Computed values

Calculations on orthorhombic LaInO3 (space group Pnma) with HISS yield a calculated largest gap near EF of 5.218 eV and a calculated energy separation between the highest filled and lowest empty states of 5.218 eV. Calculations on the sodium scandium chromium selenide Na2ScCrSe4 (space group P2/m, No. 10) with DFT (LDA) yield a calculated largest gap near EF of 0.464 eV and a calculated energy separation between the highest filled and lowest empty states of 0.464 eV. Calculations on a V_Se^{0} center in CdHg3Se3Te (space group R3m, No. 160) (supercell of 32 atoms) with DFT (r2SCAN) yield a calculated largest gap near EF of 0.666 eV and a calculated energy separation between the highest filled and lowest empty states of 0.666 eV. Calculations on a neutral Sn-on-Ti antisite in SnTiF6 (space group C2/c) (48-atom cell) with DFT (r2SCAN) yield a calculated largest gap near EF of 3.019 eV and a calculated energy separation between the highest filled and lowest empty states of 3.019 eV. Calculations on the strontium bismuth oxide Sr2Bi2O5 (space group P2_1/c, No. 14) with WC yield a calculated largest gap near EF of 2.066 eV and a calculated energy separation between the highest filled and lowest empty states of 2.066 eV. Calculations on a Sn_V center in manganese bismuth vanadium oxide MnBiVO5 (space group P-1, No. 2) (1 in every 4 substituted) with hybrid DFT (HSE06) yield a calculated largest gap near EF of 2.534 eV, a calculated energy separation between the highest filled and lowest empty states of 2.534 eV, a cell spin magnetic moment of 1 μ_B and a maximum local spin moment of 4.377 μ_B. In experiments on undoped MnBiVO5 (P-1), the band gap is 1.8 eV (powder, diffuse reflectance). With DD-RSH-CAM, we obtain for a P_Se center in strontium selenide SrSe2 (space group C2/c, No. 15) (1 in every 16 substituted) a calculated largest gap near EF of 1.311 eV, a calculated energy separation between the highest filled and lowest empty states of 1.311 eV, a cell spin magnetic moment of 1 μ_B and a maximum local spin moment of 0.317 μ_B. With r2SCAN50, we obtain for the sodium cobalt nickel oxide NaCoNi2O6 (space group C2/m, No. 12) a calculated largest gap near EF of 6.554 eV and a calculated energy separation between the highest filled and lowest empty states of 6.554 eV. With DFT (PBEsol), we obtain for a P_i^{0} center in Al2As5Ga4P (space group P1, No. 1) (supercell of 24 atoms) a calculated largest gap near EF of 0.212 eV and a calculated energy separation between the highest filled and lowest empty states of 0.000 eV. Calculations on a Sb_As^{0} center (site 1 of 4) in As4Ga6InSb3 (space group P1, No. 1) (supercell of 28 atoms) with hybrid DFT (HSE06) yield a calculated largest gap near EF of 0.571 eV and a calculated energy separation between the highest filled and lowest empty states of 0.571 eV. Calculations on a Te_Se^{0} center in Se2Te3Zn5 (space group Imm2, No. 44) (supercell of 30 atoms) with GW (G₀W₀@HSE06) yield a calculated largest gap near EF of 2.376 eV and a calculated energy separation between the highest filled and lowest empty states of 2.376 eV. Calculations on InAl2As3 (space group Pmn21) with HSE12s yield a calculated largest gap near EF of 1.692 eV and a calculated energy separation between the highest filled and lowest empty states of 1.692 eV. With hybrid DFT (HSE06), we obtain for an In_Sn center (site 1 of 3) in Pb4S5Se2Sn3 (space group Cm, No. 8) (1 in every 9 substituted) a calculated largest gap near EF of 0.353 eV and a calculated energy separation between the highest filled and lowest empty states of 0.000 eV. Calculations on a neutral Li vacancy in RbLiCl2 (space group Cmcm) (48-atom cell) with GW (G₀W₀@r2SCAN) yield a calculated largest gap near EF of 4.290 eV and a calculated energy separation between the highest filled and lowest empty states of 3.596 eV. With hybrid DFT (HSE06), we obtain for a Rh_Ta center in orthorhombic LaO4Ta (x_Rh = 25%) a calculated largest gap near EF of 2.020 eV, a calculated energy separation between the highest filled and lowest empty states of 2.020 eV, a cell spin magnetic moment of 2 μ_B and a maximum local spin moment of 0.961 μ_B. With HSE06+D3(BJ), we obtain for 4H-S2Sn a calculated largest gap near EF of 2.026 eV and a calculated energy separation between the highest filled and lowest empty states of 2.026 eV. As measured, S2Sn (P63mc) has a band gap of 2.22 eV (4-layer polytype, optical absorption).